Simulation summary

[GGA-PBE] Hf3CN2 in P-3m1: density of states within about 0.2 eV of the Fermi level = 0.259 states/eV per atom
[GGA-PBEsol] barium disilicide (BaSi2) in #166, same cell size and shape as CaSi2 (remark: doubtful: the cells may differ in a second way, such as a distortion that only some of them made, so their differences needn't come from the stated change): density of states within about 0.2 eV of the Fermi level = 0.245 states/eV per atom
[AM05] CoPt in #221: density of states within about 0.2 eV of the Fermi level = 1.748 states/eV per atom, spin polarisation near the Fermi level = -82.06 %, largest spin moment on one atom = 1.882 μB [expt.: CoPt (P4/mmm): ordered moment = 1.7 μB (for Co, on a powder)]
[GGA-PBEsol] W5Co3Pt2 in P4/mmm, +4.5% shear strain between [001] and [100]: density of states within about 0.2 eV of the Fermi level = 0.671 states/eV per atom
[rev-vdW-DF2] Pt2GaBi in #59, (001)-plane biaxial strain: -2%: density of states within about 0.2 eV of the Fermi level = 0.415 states/eV per atom, energy relative to the unstrained cell = 6.731 meV/atom, mean in-plane stress, positive in tension = -2.987 GPa
[optB88-vdW] WMo2 in #164, (0001)-plane biaxial strain: +1%: density of states within about 0.2 eV of the Fermi level = 0.601 states/eV per atom, mean Fermi velocity = 7.220 10⁵ m/s, energy relative to the unstrained cell = 4.059 meV/atom, mean in-plane stress, positive in tension = 4.074 GPa
[r²SCAN] TiAl2 in Cmmm, +0.75% uniaxial strain along [001]: density of states within about 0.2 eV of the Fermi level = 0.402 states/eV per atom
[vdW-DF] Ni2InBi in #25, pressurized to 4 GPa: density of states within about 0.2 eV of the Fermi level = 0.456 states/eV per atom, mean Fermi velocity = 4.733 10⁵ m/s
[GGA-PBE] NaMoSe3 in Pm-3m: density of states within about 0.2 eV of the Fermi level = 0.711 states/eV per atom
[GGA-PBEsol] Ag2AuSn in F-43m, on the lattice of Li2AuSn: density of states within about 0.2 eV of the Fermi level = 0.229 states/eV per atom, mean Fermi velocity = 10.84 10⁵ m/s
[GGA-PBEsol] hexagonal close-packed zinc (remark: doubtful): density of states within about 0.2 eV of the Fermi level = 0.180 states/eV per atom
[LDA] CaCuP in P63/mmc, -1.5% uniaxial strain along [0001]: density of states within about 0.2 eV of the Fermi level = 0.144 states/eV per atom
[TPSS] Ti2Nb3C2N3 in #160, pressurized to 6 GPa: density of states within about 0.2 eV of the Fermi level = 0.371 states/eV per atom
[PBE+D3(BJ)] nickel thiophosphate (NiPS3) in #12, +2% uniaxial deformation along [100] (remark: not the ground state): density of states within about 0.2 eV of the Fermi level = 0.287 states/eV per atom, spin polarisation near the Fermi level = -2.90 %, largest spin moment on one atom = 1.189 μB, energy relative to the unstrained cell = 2.740 meV/atom, uniaxial stress, positive in tension = 2.537 GPa [expt.: unstrained NiPS3 (monoclinic layered honeycomb, C2/m): ordered moment = 1.05 μB (for Ni, quoted from earlier experiment)]
[GGA-PBEsol] TaNbAsP in #44 (remark: doubtful: the k-mesh, or the interpolation on it, may be too coarse): density of states within about 0.2 eV of the Fermi level = 0.152 states/eV per atom, mean Fermi velocity = 3.375 10⁵ m/s
[LAK] Nb4CN3 in #65: density of states within about 0.2 eV of the Fermi level = 0.370 states/eV per atom
[GGA-PBE] CuClBr, sheet: density of states within about 0.2 eV of the Fermi level = 1.144 states/eV per atom, spin polarisation near the Fermi level = -75.25 %, largest spin moment on one atom = 0.457 μB
[r²SCAN] NiSnC in #216: density of states within about 0.2 eV of the Fermi level = 0.397 states/eV per atom, mean Fermi velocity = 5.218 10⁵ m/s
[GGA-PBE] PdNiGe2 in #31, (001)-plane biaxial strain: -3.6%: density of states within about 0.2 eV of the Fermi level = 0.342 states/eV per atom
[GGA-PBE] TiSnS2Se2, nanosheet, biaxial in-plane strain ε = +0.5%: density of states within about 0.2 eV of the Fermi level = 0.156 states/eV per atom
[SCAN] Ta2NbMoC2 in #156: density of states within about 0.2 eV of the Fermi level = 0.333 states/eV per atom
[MS2] ZrTiN2 in P-3m1, on the lattice of ZrMoN2: density of states within about 0.2 eV of the Fermi level = 0.498 states/eV per atom, mean Fermi velocity = 3.782 10⁵ m/s
[LDA] Zr2Si3C3Sn2 in #156, same cell size and shape as Ge2Si3C3Sn2: density of states within about 0.2 eV of the Fermi level = 0.496 states/eV per atom
[GGA-PBE] V6AlSb in #200, same cell size and shape as Nb6AlSb: density of states within about 0.2 eV of the Fermi level = 1.617 states/eV per atom
[GGA-PBEsol] Cd2ZrHfO6 in P4/mmm (remark: doubtful): density of states within about 0.2 eV of the Fermi level = 0.075 states/eV per atom
[GGA-PBEsol] Cr2CN in #187, (10-10)-plane biaxial strain: +1.2%: density of states within about 0.2 eV of the Fermi level = 0.474 states/eV per atom, energy relative to the unstrained cell = 6.194 meV/atom, mean in-plane stress, positive in tension = 10.38 GPa
[LDA] SiC3 in #25: density of states within about 0.2 eV of the Fermi level = 0.052 states/eV per atom
[GGA-PBE] ordered Cd0.5Mg0.5 in #187, same cell size and shape as CdZn: density of states within about 0.2 eV of the Fermi level = 0.290 states/eV per atom, mean Fermi velocity = 11.93 10⁵ m/s, shear modulus (Hill average) = 27.95 GPa, Young's modulus (Hill average) = 74.67 GPa, elastic constant C11 = 157.7 GPa, elastic constant C12 = 75.29 GPa
[GGA-PBE] AgCuAl2 in #8, +1.6% axial strain along [001] at fixed cross-section: density of states within about 0.2 eV of the Fermi level = 0.336 states/eV per atom, mean Fermi velocity = 9.819 10⁵ m/s, energy relative to the unstrained cell = 1.920 meV/atom, uniaxial stress, positive in tension = 2.401 GPa
[LDA] Zr3C2 in P63/mmc: density of states within about 0.2 eV of the Fermi level = 0.255 states/eV per atom
[GGA-PBEsol] barium monogermanide (BaGe) in #63, same cell size and shape as BaPb: density of states within about 0.2 eV of the Fermi level = 0.332 states/eV per atom
[GGA-PBEsol] Ta3V in P2/m, +1.6% biaxial strain in the (001) plane, other dimensions held: density of states within about 0.2 eV of the Fermi level = 1.508 states/eV per atom, energy relative to the unstrained cell = 11.50 meV/atom, mean in-plane stress, positive in tension = 6.585 GPa